ordered Cs0.5Li0.5ZnBr3 [I4/mcm, tetragonal] by r2SCAN+rVV10 -> calculated band gap 4.62 eV
USeS [P4/nmm] by r²SCAN -> magnetization M 0.00 Bohr magnetons per atom [measured: USeS (Pnma): net moment 0.363 μB/atom (at 2 K, by SQUID magnetometry, on a single crystal)]
Si7B6O23 [Ima2, orthorhombic] by r²SCAN -> calculated density 1.21 g/cm^3, energy above the convex hull of competing phases 41 meV per atom, cohesive energy 6.54 eV atom⁻¹
BiTa7O19 [P-6c2, hexagonal] by r2SCAN+rVV10 -> magnetization M 0.00 Bohr magnetons per atom
ordered RbI0.25Br0.75 [Pm-3m, cubic] by rev-vdW-DF2 -> calculated density 3.42 g/cm^3, energy above the convex hull of competing phases 14 meV per atom
Cu2Sb-type MnFeAs by r²SCAN -> calculated density 7.03 g/cm^3, energy above the convex hull of competing phases 4 meV per atom, cohesive energy 3.88 eV atom⁻¹, DOS(EF) 0.34 per eV per atom
CoAlO3 [C2/m, monoclinic] by r2SCAN+U -> calculated density 4.77 g/cm^3, energy above the convex hull of competing phases 87 meV per atom
Mn4Ta2O9 [P-3c1] by r2SCAN+U -> enthalpy of formation -2.62 eV atom⁻¹
AgInCr2Te4 [I-42m] by r2SCAN+rVV10 -> enthalpy of formation -0.22 eV atom⁻¹
UMn4P2 [P42/mnm, tetragonal] by r2SCAN+rVV10 -> enthalpy of formation -0.66 eV atom⁻¹
ScSeCl [Pmmn] by r2SCAN+rVV10 -> calculated density 3.58 g/cm^3, energy above the convex hull of competing phases 13 meV per atom, cohesive energy 4.94 eV atom⁻¹
YRh2 [Fd-3m, cubic] by r²SCAN -> incompressibility 167 GPa
TlMo3O8 [P-3m1] by r²SCAN -> magnetization M 0.00 Bohr magnetons per atom
CrNiSi [Pnma], no spin by r²SCAN -> G 85 GPa, Young's modulus E 228 GPa
K2P2S6 [Immm, orthorhombic], gap: HSE06, wavelength: 589, thickness: 500 by r2SCAN+rVV10 with independent particles and HSE06's gap -> high-frequency dielectric constant ε∞ in the independent-particle approximation 4.44
Cs3AuF4 [Pm-3m, cubic] by r²SCAN -> cell volume per atom 24.2 A^3/atom